ZrVP (Pnma): theory against experiment

Volume
- calculated, r²SCAN+rVV10: 15.18 Å³/atom
- calculated, PBEsol: 14.89 Å³/atom
- calculated, r2SCAN: 15.28 Å³/atom
- calculated, PET-MAD-S 1.6 (machine-learned potential): 15.35 Å³/atom
- calculated, PBE: 15.35 Å³/atom
- calculated, SevenNet-l3i5 (machine-learned potential): 15.41 Å³/atom
- measured: 15.39 Å³/atom (diffraction)